uranium monoxide (Fm-3m, #225) by r2SCAN0 -> E_f -2.92 eV atom⁻¹
C15 CePt2 by rVV10 -> net magnetization 0.00 μB/atom
titanium(III) oxychloride (Pmmn, #59) by r2SCAN+U+rVV10 -> bulk modulus 42 GPa; vs observed: bulk modulus 31 GPa (orthorhombic layered oxyhalide, ambient-pressure phase, 300 K, synchrotron x-ray powder diffraction)
BGSe (Pc, #7) by r2SCAN+D4 -> volume 26.4 Å³/atom; vs observed: volume 26.01 Å³/atom (93 K, diffraction)
scheelite yttrium lithium fluoride by PBEsol -> longitudinal sound velocity 5.64 km/s, speed of sound (shear) 2.85 km/s, Debye characteristic temperature 413 K
Sr2Si5N8 (Pmn21, #31) by rev-vdW-DF2 -> volume 12.2 Å³/atom
spinel CdCr2O4 (Fd-3m) by optB86b-vdW -> calculated band gap 1.30 eV
HfAu (P4/nmm, #129) by HSEsol -> cell length a 3.458 Å, cell length c 6.309 Å; vs observed: a = 3.46 Å (TiCu type (B11))
titanium oxybromide (Pmmn, #59) by HSE06 -> spin moment at the Ti site 0.68 Bohr magnetons
hexagonal vanadium disilicide by vdW-DF2 -> cell length a 4.664 Å, cell length c 6.442 Å; vs observed: a = 4.573 Å (hexagonal)
A7 antimony by optB88-vdW -> G_iso 24.0 GPa, isotropic Young's modulus 58.7 GPa, effective isotropic Poisson ratio 0.223, elastic stiffness coefficient c11 90.3 GPa, elastic stiffness coefficient c12 22.6 GPa, elastic stiffness coefficient c13 21.0 GPa; vs observed: shear modulus 19 GPa, Young's modulus 80 GPa (293 K), Poisson's ratio 0.33 (rhombohedral, polycrystal, derived from measured elastic moduli), C11 101.3 GPa (single crystal, 295 K), C12 30.9 GPa (295 K, quoted from Pace et al.), C13 29.2 GPa (single crystal, 295 K)
potassium dimolybdate (P-1, #2) by r2SCANh -> low-frequency dielectric constant 10.3; vs observed: static permittivity 9.8 (ceramic, 298 K, microwave frequency, 94.1% dense, cold sintered at 120 C)
α-bismuth telluride by vdW-DF-cx -> elastic stiffness coefficient c33 36.7 GPa, elastic stiffness coefficient c44 27.3 GPa, elastic stiffness coefficient c66 26.0 GPa; vs observed: C33 52 GPa (Brillouin scattering near the c axis), C44 27.38 GPa (single crystal, 300 K), C66 23.35 GPa (single crystal, 300 K, sound velocity)
CsPbI2Br (Pnma, #62) by SCAN -> calculated band gap 2.02 eV
CsCl-type thallium(I) bromide (Pm-3m, #221) by r²SCAN -> bulk modulus 25 GPa; vs observed: bulk modulus 22.5 GPa (298 K, adiabatic)
K3Mo10O30 (C2/m, #12) by r2SCANh -> volume 14.1 Å³/atom; vs observed: volume 14.08 Å³/atom (diffraction)
rock-salt RbCl (Fm-3m) by PBEsol, at 300 K with vibrations, on the crystal relaxed again in that -> volume 36.3 Å³/atom; vs observed: volume 35.63 Å³/atom (diffraction)
PbAlO(BO3) (Pnma, #62) by LAK -> G_iso 53.4 GPa, isotropic Young's modulus 134 GPa, effective isotropic Poisson ratio 0.249, elastic stiffness coefficient c11 90.1 GPa, elastic stiffness coefficient c12 38.6 GPa, elastic stiffness coefficient c13 87.9 GPa
zinc-blende CdTe (F-43m) by SCAN -> cell length a 6.531 Å; vs observed: a = 6.48 Å (β, cubic)
thallium tetrathiophosphate (Pnma, #62) by r²SCAN -> E_f -0.52 eV atom⁻¹
cotunnite-type CaH2 (Pnma) by r2SCAN+rVV10 -> volume 11.7 Å³/atom; vs observed: volume 11.98 Å³/atom (diffraction)
zinc selenide by PET-MAD (a learned potential that was trained on r2SCAN), at its own relaxed structure and not DFT's -> volume 22.7 Å³/atom; vs observed: volume 22.76 Å³/atom (diffraction)
Pb4V2O4(Se2O5)(SeO3)4 (Fdd2, #43) by vdW-DF3-opt2 -> E_f -1.38 eV atom⁻¹
wurtzite magnesium telluride by BEEF-vdW -> E_f -0.90 eV atom⁻¹; vs observed: formation enthalpy -1.08 eV/atom (wurtzite (B4), 298 K)
Tl4Ta2S11 (P-1, #2) by rVV10 -> volume 26.3 Å³/atom; vs observed: volume 25.74 Å³/atom (diffraction)
copper(I) nitride (Pm-3m, #221) by PBE0 -> highest Γ-point phonon frequency including LO-TO splitting 677 cm-1, LO(Γ) frequency 677 cm-1
scheelite-type PWO by LAK -> volume 15.6 Å³/atom; vs observed: volume 14.81 Å³/atom (290 K, diffraction)
lithium hydroxide (P4/nmm, #129) by HSEsol -> cell length a 3.487 Å, cell length c 4.331 Å; vs observed: a = 3.557, c = 4.349 Å (tetragonal)
PbFCl-type barium chloride fluoride by MS2 -> E_f -3.40 eV atom⁻¹
skutterudite LaRu4Sb12 by AM05 -> cell length a 9.258 Å; vs observed: a = 9.27 Å (filled skutterudite)
BiMnO3 (C2/c) by r²SCAN (remark: without LO-TO splitting) -> highest Γ-point phonon frequency 549 cm-1; vs observed: highest zone-centre phonon 628 cm⁻¹ (monoclinic distorted perovskite, single crystal, 10 K, infrared reflectivity)
hexagonal Laves phase CaMg2 by HSE06+D3 -> cell length a 6.074 Å, cell length c 10.052 Å; vs observed: a = 6.22, c = 10.1 Å (MgZn2 type (C14))